With PET-MAD-S 1.6 (machine-learned potential), we obtain for L10 PdZn (+0.8% uniaxial deformation along [001]) a V/N of 14 Å³/atom. When unstrained PdZn (P4/mmm) is measured, the volume is 14.06 Å³/atom (diffraction).
With EAM (force field), we obtain for Fe3CoPd4Ni4 (Pmm2) a frequency of the lowest Γ-point optical mode (negative values denote imaginary frequencies) of 79.58 cm^-1.